Computed values

compound, space group, theory, heat of formation [eV/atom], experiment
ZnCoCr4O8, F-43m, r²SCAN+U, -2.19, -
Zr₃S, Cmcm, DFT (r2SCAN), -0.91, -
ilmenite-type NaMgCl₃, -, DFT (r2SCAN), -2.13, -
calcium diazenide (CaN₂), I4/mmm, DFT (r2SCAN), -0.65, -
lanarkite-type dilead molybdate, -, DFT (r2SCAN), -1.80, "formation enthalpy -1274 kJ/mol, or -1.651 eV/atom (298.15 K, solution calorimetry)"
Al₃AsSe₃, Cm, r²SCAN+rVV10, -0.87, -
TiP2O6F2, P-3m1, r²SCAN+rVV10, -2.83, -
thiospinel Co₂MnS₄, -, DFT (r2SCAN), -0.68, -
scandium dioxide (ScO₂), C2/m, DFT (r2SCAN), -3.14, -
RbVP₂S₇, C2, r²SCAN+rVV10, -0.77, -
Cu2WSe4, I-42m, r²SCAN+rVV10, -0.36, -
Ba₂InOsO₆, Fm3̄m, DFT (r2SCAN), -2.23, -